Calculated properties

CaCs2SnTe4 (No. 121) | HSE06 | calculated min. direct gap: 2.22 eV
FNa (No. 221) | HSE06 | calculated min. direct gap: 8.68 eV; vs expt.: FNa (NaCl structure, Fm-3m): band gap = 11.6 eV
NaO2Ta (No. 160) | HSE06 | calculated min. direct gap: 2.78 eV
LuMg2TaN4 (C2/c) | r2SCAN | calculated min. direct gap: 1.07 eV
I5MnW (No. 40) | r2SCAN+U+rVV10 | calculated min. direct gap: 2.95 eV
Cs2RbInCl6 (R-3) | HSE06 | calculated min. direct gap: 5.34 eV
NiPtS2 (Pmmm) | HSE06 | calculated min. direct gap: 1.14 eV
F7In4Sc (No. 216) | r2SCAN+U | calculated min. direct gap: 1.43 eV
Cu3NaS2 (No. 67) | HSE06 | calculated min. direct gap: 1.46 eV | mass density: 4.61 g/cm3
Ag2Bi6S5Te5 (No. 6) | PBE | calculated min. direct gap: 0.78 eV
InMn2O4 (No. 160) | r2SCAN+U | calculated min. direct gap: 0.61 eV
M'-LuO4Ta | HSE06 | calculated min. direct gap: 6.09 eV
CsCa2Nb3O10 (P4/mmm) | HSE06 | calculated min. direct gap: 3.54 eV; vs expt.: CsCa2Nb3O10 (Pna21): band gap = 3.65 eV (powder, diffuse reflectance)
F3IN3Zr3 (No. 2) | HSE06 | calculated min. direct gap: 1.79 eV
SiS2 (I4/mcm) | r2SCAN0 | calculated min. direct gap: 5.20 eV | mass density: 1.78 g/cm3; vs expt.: SiS2 (orthorhombic, Ibam): density = 2.04 g/cm³
Ge4SSeTe2 (No. 160) | PBE | calculated min. direct gap: 0.68 eV
CsCuMo2O8 (No. 164) | HSE06 | calculated min. direct gap: 2.40 eV
NaSr2IO6 (P21/c) | r2SCAN | calculated min. direct gap: 3.75 eV
KMnSbF6 (C2/m) | r2SCAN+rVV10 | calculated min. direct gap: 3.22 eV
NaVWO6 (P-1) | HSE06 | calculated min. direct gap: 4.37 eV
ScO(OH) (Pmn21) | PBE0 | calculated min. direct gap: 7.22 eV | mass density: 3.42 g/cm3 | energy relative to the most stable decomposition products: 18 meV per atom; vs expt.: ScO(OH) (orthorhombic, Cmcm): density = 3020 kg/m³
Be11CP6 (No. 146) | r2SCAN+rVV10 | calculated min. direct gap: 2.08 eV
Al2O5Sr2 (No. 46) | HSE06 | calculated min. direct gap: 4.58 eV
Rb2LiInI6 (R-3) | HSE06 | calculated min. direct gap: 1.96 eV
Ag2PS3 (No. 12) | r2SCANh | calculated min. direct gap: 2.33 eV | mass density: 4.35 g/cm3
Na4(O2)(OH)2 (I4/mmm) | r2SCAN+rVV10 | calculated min. direct gap: 2.50 eV
CsZn2(BO3)Cl2 (R32) | HSE06 | calculated min. direct gap: 6.04 eV
Ca2O12Zr5 (No. 2) | PBE | calculated min. direct gap: 4.01 eV
BaOTeZn (No. 63) | HSE06 | calculated min. direct gap: 2.50 eV | mass density: 6.07 g/cm3 | energy relative to the most stable decomposition products: 108 meV per atom
BaBeO6Si2 (No. 1) | HSE06 | calculated min. direct gap: 7.44 eV
Cu2N4NbP (No. 7) | HSE06 | calculated min. direct gap: 2.32 eV
ThSiO4 (I41/amd) | HSE06 | calculated min. direct gap: 7.09 eV | mass density: 6.69 g/cm3; vs expt.: density = 6.668 g/cm³ (thorite, X-ray)